Calculated properties

We ran PBE on the (110) AuCdSb surface (F-43m) (9.4 Å film) and found that its density of states within about 0.2 eV of the Fermi energy is 0.325 states/eV per atom.
When the (110) zinc-blende MgTe surface (9.2 Å film) is calculated with PBEsol+SOC, the E_vac − E_CBM is 3.38 eV.
When neutral Ag on the Na site (AgNa) in NaAgSe (P4/nmm) (24-atom cell, from the pure elements) is calculated with r²SCAN (remark: doubtful: it includes the strain energy of another functional's geometry), the defect formation energy is 1.95 eV.
We ran PBE on the (110) cubic LaH3 surface (7.9 Å film) and found that its slab thickness d between the centres of the outermost atoms is 6.372 Å and its minimum distance between any two atoms is 2.278 Å.
When the (11-20) PbSnSeTe surface (R3m) (8.9 Å film) is calculated with PET-MAD-S 1.6 (machine-learned potential), the γ_surf is 0.23 J m-2.
We ran PBE+U on Nb substituting for Zr in ZrSeF2 (P4/mmm) (1 in 8) and found that its net spin magnetisation per cell is 1 Bohr magnetons and its max. atomic spin moment ms is 0.819 Bohr magnetons.
We ran r²SCAN on the (100) KMgBi surface (P4/nmm) (7.3 Å film) and found that its computed energy band gap is 0.72 eV. When bulk KMgBi (P4/nmm) is measured, the band gap is 0.02 eV (single crystal, 5.2 K, scanning tunnelling spectroscopy).
When a neutral N vacancy (VN) (site 6 of 16) in Si2GeN4 (P1) (28-atom cell, from the pure elements) is calculated with PET-OMat-S (machine-learned potential), the defect formation energy is 5.02 eV.
We ran rVV10 on W2Co3Ir (R-3m) (remark: doubtful: it includes the strain energy of another functional's geometry) and found that its formation energy from the elements is 0.05 eV atom⁻¹.
We ran optB86b-vdW on a P dopant on a Si site (PSi) in PbSiGe2 (Pmm2) (25% P) and found that its density of states within about 0.4 eV of the Fermi energy is 0.187 states/eV per atom.
We ran PBE0@PBE on the (11-20) Ga2AlPAs2 surface (P3m1) (6.0 Å film) and found that its computed Eg^dir is 1.947 eV.
When SnGeBi4Te8 (P-1) is calculated with r2SCAN+rVV10, the lattice parameter along the a axis is 4.372 Å, the unit cell dimension b is 7.582 Å and the lattice parameter c is 14.31 Å.
When Cs4MnCoS4 (I222) is calculated with PBE, the mean nearest-neighbour (NN) distance of cobalt for a coordination number of 4 is 2.363 Å.
When the (10-10) anti-NiAs-type NbN surface (10.3 Å film) is calculated with PBEsol (remark: doubtful: it includes the strain energy of another functional's geometry), the γ_surf is 2.75 J m-2.
When neutral Mg on the Si site (MgSi) in Mg2SnSiN4 (I-4) (32-atom cell, from the pure elements) is calculated with r²SCAN (remark: doubtful: it includes the strain energy of another functional's geometry), the defect formation energy is 6.20 eV.
We ran MACE-MPA-0 (machine-learned potential) on a neutral Au vacancy (VAu) in Na2AuAs (Cmcm) (32-atom cell, from the pure elements) and found that its defect formation energy is 1.06 eV.
We ran PBEsol on a neutral O vacancy (VO) (site 4 of 8) in SiO2 (P1) (24-atom cell) and found that its computed maximum bandgap in the neighbourhood of the Fermi energy is 4.881 eV and its computed energy gap between occupied and unoccupied states is 4.881 eV. Experiment gives undoped SiO2 (phase not stated) a band gap of 9.0 eV (300 K).
When the (101) ZnZr2 surface (I4/mmm) (9.5 Å film) is calculated with PBE, the density of states within about 0.2 eV of the Fermi energy is 1.123 states/eV per atom.
We ran rev-vdW-DF2 on an isolated sheet of PbBrI (R3m) (1 layer) and found that its computed energy band gap is 2.69 eV.
We ran HSEsol on the (001) ordered Si0.5Ge0.5 surface (Pmma) (5.5 Å film, hydrogen-capped) and found that its E_vac − E_CBM is 3.08 eV.
When the (001) MoPt2-type VPt2 surface (16.8 Å film) is calculated with PBEsol, the vacuum work function is 5.37 eV.
We ran PBEsol+D3 on Cs3KNa4Se4 (P-43m) and found that its me* is 0.28 m0.
When the (110) KNaSe surface (F-43m) (12.9 Å film) is calculated with r²SCAN, the γ_surf is 0.25 J m-2.
We ran LDA on HfPtSSe3 (Cm) and found that its computed Eg^dir is 0.908 eV.
When the (11-20) NiAs-type CrTe surface (6.2 Å film) is calculated with PET-OMat-S (machine-learned potential), the γ_surf is 0.49 J m-2.
When the (0001) dhcp Co surface (4.0 Å film) is calculated with PBEsol, the mean distance to the closest neighbouring atom is 2.371 Å, the slab thickness d between the centres of the outermost atoms is 1.897 Å and the minimum distance between any two atoms is 2.371 Å.
We ran PBE on Ba2LaNbO6 (C2/m) and found that its formation energy from the elements is -3.02 eV atom⁻¹.
When the (11-20) surface of AgCu (R-3m) (6.9 Å film) is calculated with EAM (force field), the γ_surf is 1.28 J m-2.
We ran PET-OMAD-S (machine-learned potential) on the (010) IrPtGeSi surface (Pmc21) (12.2 Å film) and found that its γ_surf is 2.07 J m-2.
We ran PBEsol on Na3N (P6/mmm) and found that its density of states within about 0.4 eV of the Fermi energy is 0.137 states/eV per atom.
We ran PBEsol on GeSnSiN4 (I212121) (remark: doubtful: the cell and its end members may not have kept one structure) and found that its GeSi2N4–GeSn2N4 mixing energy (I-42d endmembers as reference) is 18.53 meV per atom.
When a (110) film of CdO (about 14 Å thick, with Mg for the outermost Cd) is calculated with LDA, the ionization potential is 5.44 eV.